| compound | symmetry | case | functional | remark | result | experimental value |
|---|---|---|---|---|---|---|
| CrRu2Ir6 | No. 12 | (001) biaxial strain, ε = +1.6% | HSEsol | - | calculated band gap E_g 0.00 eV | - |
| C4H4GaI3N2 | No. 2 | P = 4 GPa | r²SCAN+D3(BJ) | - | V/N 15.8 Å3/atom | C4H4GaI3N2 (P-1) at ambient pressure: volume = 19.56 Å³/atom (123 K, diffraction) |
| RhNiP | P4/nmm | - | MACE-MPA-0 (machine-learned potential) | - | B_0 236 GPa | - |
| CaFeAs2O6 | R3 | - | r²SCAN | - | energy at which optical absorption first reaches 10 per micrometre 1.837 eV; R(589 nm) 18.91 %; optical constant n at 589 nm 2.076; imaginary refractive index (589 nm) 0.882; optical constant n at 193 nm 1.840; imaginary refractive index (193 nm) 0.823 | - |
| CsK2TlCl4 | No. 10 | (010) biaxial strain, ε = +0.5% | GGA-PBEsol | - | energy at which optical absorption first reaches 10 per micrometre 4.464 eV; R(589 nm) 8.827 %; optical constant n at 589 nm 1.845; imaginary refractive index (589 nm) 0.000; optical constant n at 193 nm 1.610; imaginary refractive index (193 nm) 0.716 | - |
| Mg2SnHg2S5 | R3m | at 4 GPa | WC | - | DOS near E_F (about ±0.2 eV) 0.134 states/eV per atom | - |
| Cs2AgAuSe2 | No. 187 | - | GGA-PBEsol | - | ρ 6.501 g/cc; ⟨d_NN⟩ 2.965 Å; unit cell dimension a 4.488 Å; lattice parameter c 10.67 Å; mean distance d_avg of the 3 nearest atoms from the Se site 2.591 Å | - |
| InSbS3 | No. 156 | - | HSE06+D3(BJ) | - | conduction-band effective mass 0.24 mₑ | - |
| NbPd9Au2 | I4/mmm | - | r²SCAN | - | DOS near E_F (about ±0.4 eV) 0.841 states/eV per atom | - |
| Ti5Co | Cmmm | - | r²SCAN | - | lowest optical phonon frequency at Γ (imaginary shown as negative) 69.26 cm^-1 | - |
| Ag2InAsS4 | No. 39 | - | AM05 | doubtful: it includes the strain energy of another functional's geometry | energy relative to the ordered I-4 structure -18.78 meV atom⁻¹ | - |
| FePd6Ni2 | No. 69 | +2.4% biaxial strain parallel to (001), zero out-of-plane strain | r²SCAN | - | magnetic moment per atom 0.80 Bohr magnetons per atom | - |
| CsRb2RhO4 | No. 119 | uniaxial [001] strain of -3% | HSE | - | calculated band gap E_g 1.29 eV | - |
| LaMn2Si2C | No. 123 | ferromagnetic order | r²SCAN | - | DOS near E_F (about ±0.4 eV) 0.463 states/eV per atom; near-E_F spin polarization -20.66 %; maximum spin magnetic moment on a single atom 2.394 μB | - |
| CsK2InBr4 | No. 139 | - | r²SCAN | - | harmonic mean of the directional hole effective masses 0.511 mₑ | - |
| NaTaO3 | No. 62 | P = 3 GPa | r²SCAN | - | harmonic mean of the directional hole effective masses 2.432 mₑ | - |
| Ir4Mg3Si | No. 139 | - | HSE | - | B_0 195 GPa | - |
| orthorhombic LaTiO3 | - | uniaxial [001] strain of -0.8% | r²SCAN | - | DOS near E_F (about ±0.4 eV) 0.477 states/eV per atom; energy relative to the unstrained structure 0.476 meV atom⁻¹; stress along the uniaxial loading direction (positive for tension) -1.387 GPa | - |
| TiMnFe2 | No. 123 | - | GGA-PBEsol | - | magnetic moment per atom 0.81 Bohr magnetons per atom | - |
| TiFe2Ga5 | No. 139 | - | PET-OMat-S (machine-learned potential) | - | C44 55.47 GPa; isotropic Poisson ratio (VRH) 0.314; longitudinal wave speed c_L in a polycrystal 4.745 km/s; transverse sound velocity v_t of the polycrystalline aggregate 2.471 km/s; Debye temperature (elastic) 338.4 K | - |
| KBa2O6I | R-3 | - | SevenNet-l3i5 (machine-learned potential) | - | C11 82.82 GPa; C12 45.88 GPa; C13 39.30 GPa; C33 106.5 GPa; C44 9.30 GPa | - |
| Al8P3Sb5 | No. 156 | - | r²SCAN | - | calculated smallest direct gap 0.433 eV | - |
| PdPt5B2 | No. 71 | - | GGA-PBEsol | - | E_f -0.21 eV/atom | - |
| Sr2Ag2Bi2Se3S3 | Pm | - | MACE-MPA-0 (machine-learned potential) | - | V/N 27.1 Å3/atom | - |
| Ir2AgCu4 | No. 160 | - | GGA-PBEsol | - | DOS near E_F (about ±0.2 eV) 0.629 states/eV per atom | - |
| Al6NP4As | No. 156 | P = 4 GPa | HSE | - | volumetric change -3.826 % | - |
| CsTlZn2P2 | No. 164 | - | GGA-PBEsol | - | lowest optical phonon frequency at Γ (imaginary shown as negative) 35.77 cm^-1 | - |
| SrAlO3 | No. 221 | with the lattice vectors of SrFeO3 | WC | - | DOS near E_F (about ±0.2 eV) 0.781 states/eV per atom | - |
| PbF4 | C2/c | - | vdW-DF-C09 | doubtful: it includes the strain energy of another functional's geometry | E_f -1.88 eV/atom | PbF4 (I4/mmm): formation enthalpy = -225.1 kcal/mol, or -1.952 eV/atom (single crystal, 298 K) |
| WTa4C5 | No. 160 | - | r²SCAN | - | E_f -0.10 eV/atom | - |
| LiNaBi2Se4 | P2/m | - | BEEF-vdW | doubtful: it includes the strain energy of another functional's geometry | E_f -0.73 eV/atom | - |
| Nb5MnPt4 | No. 123 | - | HISS | doubtful | DOS near E_F (about ±0.2 eV) 0.431 states/eV per atom | - |